crystal & space group & case & theory & remark & result & observed \\
\hline
MgS3 & P-421m & - & GGA-PBEsol & - & enthalpy of formation -0.51 eV/atom & - \\
Mo2Pt4NiSi5 & Pm & +2% uniaxial strain along [001], other dimensions held & LDA & - & electronic density of states near the Fermi level (within about 0.4 eV) 0.472 states/eV per atom & - \\
Na2Li2OSe & R3m & - & MACE-MPA-0 (machine-learned potential) & without LO-TO splitting & top zone-centre optical mode 410 cm^-1 & - \\
trigonal NbMoW2Se8 & P3m1, no. 156 & under 4 GPa & GFN1-xTB (tight binding) & - & electronic density of states near the Fermi level (within about 0.4 eV) 0.295 states/eV per atom & - \\
zinc monoxide (ZnO) & - & - & LDA & - & arithmetic mean of the Voigt and Reuss shear moduli 40.10 GPa; modulus of elasticity (Hill average) 111.4 GPa; C11 225.6 GPa; C12 149.5 GPa; C13 132.7 GPa & shear modulus = 44.3 GPa, Young's modulus = 124 GPa (wurtzite), C11 = 209.7 GPa (single crystal), C12 = 121 GPa (wurtzite), C13 = 105.1 GPa (single crystal, 300 K) \\
In2Ga2N3Sb & Pm & - & PET-MAD-S 1.6 (machine-learned potential) & - & enthalpy of formation -0.06 eV/atom & - \\
orthorhombic Pt7Ir & Cmmm, no. 65 & under biaxial strain of -1.5% in the (001) plane, other dimensions fixed & GGA-PBE & - & electronic density of states near the Fermi level (within about 0.2 eV) 1.555 states/eV per atom & - \\
Au3InBi4 & P-3m1 & - & GGA-PBEsol & - & electronic density of states near the Fermi level (within about 0.4 eV) 0.427 states/eV per atom & - \\
hexagonal LaSb2As3 & P-6m2, no. 187 & -0.75% (10-10) biaxial strain & GGA-PBE & - & theoretical band-gap energy 0.00 eV & - \\
rhombohedral Sr2SeSO2 & R3m, no. 160 & - & GGA-PBEsol & - & volume per atom 21.3 Å3/atom & - \\
Mo & Im-3m & - & PBEsol+SOC & - & volume per atom 15.3 Å3/atom & volume = 15.59 Å³/atom (diffraction) \\
monoclinic CrMoAs4 & P2, no. 3 & - & GGA-PBEsol & - & avg. NN distance at the As site (6 neighbors) 2.670 angstrom & - \\
rhombohedral ordered AlP0.75As0.25 & R3m, no. 160 & +3% shear, axes [0001] and [11-20] & GGA-PBE & - & static dielectric constant ε0 10.7 & - \\
cubic MoRb3I6 & Fm-3m, no. 225 & under 15 GPa & GGA-PBEsol & - & magnetic moment 0.30 Bohr magnetons per atom & - \\
monoclinic Al2GaInN4 & Pm, no. 6 & - & GGA-PBE & - & hole effective mass mh* harmonically averaged over directions 0.555 m₀ & - \\
Li2TaNbO6 & C2 & +0.5% uniaxial strain along [001] & HSE06@PBE & - & theoretical minimum vertical band gap 5.849 eV & - \\
BaBeTe2 & R-3m & - & revPBE & doubtful: the cell is unstable against strain in DFT & C44 36.23 GPa & - \\
cubic ordered Sn0.125Si0.875 & P-43m, no. 215 & under biaxial strain of +1% in the (001) plane, other dimensions fixed & GFN1-xTB (tight binding) & - & strain energy Es 2.615 meV per atom; half-trace of the in-plane stress tensor (compression negative) 1.772 GPa & - \\
trigonal ordered Sc0.5In0.5N & P3m1, no. 156 & -2% (0001) biaxial strain & GW (G0W0 from PBE) & - & theoretical band-gap energy 2.15 eV & - \\
orthorhombic SnMg14Sb & Amm2, no. 38 & -2.4% (001) biaxial strain & GGA-PBEsol & doubtful & strain energy Es 7.942 meV per atom & - \\
rhombohedral YInN2 & R3m, no. 160 & - & WC & - & electron effective mass 0.14 m₀ & - \\
cubic potassium metaniobate & - & - & SevenNet-0+D3(BJ) (machine-learned potential) & - & volume per atom 13.1 Å3/atom & KNbO3 (P4mm): volume = 12.98 Å³/atom (diffraction) \\
monoclinic Mo5HfN6 & C2/m, no. 12 & - & GGA-PBEsol & - & theoretical band-gap energy 0.00 eV & - \\
Zr5C2P3 & R-3m & - & LDA & - & enthalpy of formation -1.22 eV/atom & - \\
PdPt2Co3O6 & C2/m & at 4 GPa & r²SCAN & - & volume per atom 10.1 Å3/atom & - \\
orthorhombic SnZrPb2O6 & Amm2, no. 38 & - & SevenNet-l3i5 (machine-learned potential) & without LO-TO splitting & top zone-centre optical mode 673 cm^-1 & - \\
AlInO3 & - & isolated sheet & PET-OMat-S (machine-learned potential) & - & lowest Γ-point phonon frequency excluding acoustic modes (imaginary reported as negative) 29.74 cm^-1 & - \\
La2TiFeO6 & P4/mmm & - & GGA-PBE & - & volume per atom 12.1 Å3/atom & - \\
rhombohedral SnCdMgGeO6 & R3, no. 146 & - & HSE06@PBE & - & theoretical minimum vertical band gap 3.234 eV & - \\
GeTiO4 & I41md & - & MACE-MPA-0 (machine-learned potential) & - & volume per atom 10.2 Å3/atom & - \\
tetragonal AISe (AgInSe2) & P4/mmm, no. 123 & - & GGA-PBE & - & volume per atom 23.0 Å3/atom & AgInSe2 (I-42d): volume = 27.00 Å³/atom (diffraction) \\
Li2TaAsO6 & R-3 & - & PBE+U & - & electron effective mass 0.67 m₀ & - \\